Calculated properties

- tin dioxide (SnO2) [P3_121], -0.5% biaxial strain in the (10-10) plane: GGA-PBE conduction-band effective mass 0.37 mₑ [experimental value: unstrained SnO2 (P42/mnm): electron mass 0.3 m_e (density-of-states)]
- Ag2SrO2 [I4_1/amd]: r2SCAN+rVV10 calculated minimum direct band gap 1.762 eV
- Ag2RhMn [Fm-3m], at 3 GPa: DFT-LDA magnetization M 1.14 μB per atom
- PdP2 [C2/c], +0.5% biaxial strain in the (001) plane: PET-OMat-S (machine-learned potential) V/N 17.2 Å^3/atom
- LiCaSi [P4/nmm]: GGA-PBEsol calculated density 1.935 g/cm3, mean nearest-neighbour (NN) spacing 2.830 Å, unit-cell parameter a 4.081 Å, average distance from the Li site to its 4 nearest neighbors 2.737 Å
- Zn3Be2S4Se [R3m]: GGA-PBEsol V/N 17.8 Å^3/atom
- Ge3Si [P-6m2], -1% uniaxial strain along [0001]: GGA-PBEsol (remark: without LO-TO splitting) highest-frequency Γ mode without LO–TO splitting 459 cm⁻¹
- AlGa2As3 [Cm], Cm order with 44% unlike pairs: GGA-PBEsol V/N 23.0 Å^3/atom
- GaB5N3Sb3 [C2]: PBE+D3(BJ) d_min(B–first shell) 1.382 Å, distance from B to its farthest first-shell neighbor 1.540 Å
- Ti3HfO8 [Immm], +0.75% uniaxial strain along [010]: GGA-PBE distance from O to its farthest first-shell neighbor 2.083 Å, strain averaged over the two transverse directions -0.101 %
- magnesium dititanate (MgTi2O5) [Cmc2_1]: AM05 V/N 11.5 Å^3/atom [experimental value: MgTi2O5 (Cmcm): volume 11.37 Å³/atom (diffraction)]
- Ta2LiRbO6 [Pmm2], -1% uniaxial strain along [100]: optB88-vdW calculated minimum direct band gap 2.528 eV
- SnTiSr2O6 [P4/mmm], +6.75% shear strain between [110] and [001]: rigid-ion Morse (force field) E(ε) − E(0) 19.00 meV atom⁻¹, tangential stress 7.110 GPa
- PtZrTiS6, sheet, +1.5% biaxial strain in its plane: RPBE reciprocal of the direction-averaged inverse hole effective mass 0.446 mₑ
- TiSi3O8 [R-3m], R-3m order with 50% unlike pairs: GGA-PBE relative energy vs. the R3m ordering with 50% heteroatomic pairs 0.055 meV atom⁻¹
- Pb3C2Ge [Cm]: PET-OMat-S (machine-learned potential) V/N 23.3 Å^3/atom